DFT results

rev-vdW-DF2 run on SbBAs2 in P-3m1 finished: density of states within about 0.2 eV of the Fermi level = 0.365 states/eV per atom
SevenNet-l3i5 (machine-learned potential) run on Li2BC2 in I4/mmm finished: lowest optical phonon at the zone centre (negative if imaginary) = 178.2 cm⁻¹
SevenNet-0 (machine-learned potential) run on PbAuYMg in F-43m, +1% biaxial strain in the (001) plane finished: volume = 23.7 Å³/atom
PBE0+D3(BJ)-ATM run on Ba2InTaO6 in P4/mmm finished: calculated smallest direct gap = 4.130 eV
rev-vdW-DF2 run on Zn4SSe3 in Pmm2 finished: lattice constant a = 3.615 Å, lattice constant b = 3.632 Å, lattice constant c = 12.62 Å, density = 5.316 g/cm³, mean distance to the nearest neighbour = 2.511 Å, shortest distance from Se to its first shell of neighbours = 2.550 Å
HSE06@PBE run on GaInS2 in P-6m2 finished: calculated smallest direct gap = 1.779 eV
LDA run on SnFeCu2S4 in Fmm2, +3% biaxial strain in the (100) plane finished: lattice constant a = 7.293 Å, lattice constant b = 7.764 Å, lattice constant c = 10.71 Å, density = 4.710 g/cm³, mean distance to the nearest neighbour = 2.264 Å, shortest distance from Cu to its first shell of neighbours = 2.264 Å [lab value: unstrained SnFeCu2S4 (stannite, I-42m): density = 4.4 g/cm³ (mineral specific gravity)]
r²SCAN run on famatinite Cu3SbS4, +3% biaxial strain in the (100) plane, other dimensions held (remark: doubtful) finished: energy relative to the unstrained cell = 16.13 meV/atom
HSE06 run on AgScCs2Cl6 in P4/mmm, P4/mmm order with 33% unlike pairs (remark: doubtful: the step to a band edge, which was taken from another method's bands, may not hold here) finished: calculated band gap = 0.00 eV
EAM (force field) run on TiMo in Cmmm (remark: doubtful: it relaxed to a cell whose proportions differ from the given one's by over 8%) finished: volume = 16.5 Å³/atom
RPBE run on monoclinic NbAlO4, +0.5% uniaxial strain along [100] (remark: doubtful) finished: hole mass (harmonic mean over directions) = 3.193 m_e
PBE run on ScGdO3 in P3m1 finished: hole mass (harmonic mean over directions) = 0.979 m_e, largest spin moment on one atom = 6.761 μB
HSE06 run on InGaN2 in P3m1 finished: calculated smallest direct gap = 1.257 eV [lab value: In0.5Ga0.5N (alloy, wurtzite, P63mc): band gap = 1.75 eV (film, 295 K, optical absorption)]
SCAN run on Al4CuRh in Cmmm, at 10 GPa finished: density of states within about 0.2 eV of the Fermi level = 0.372 states/eV per atom
PBEsol run on Cd6S2SeTe3 in Cm finished: volume = 29.9 Å³/atom
r²SCAN run on SnSSe, atomically thin sheet (remark: doubtful) finished: electron affinity = 5.36 eV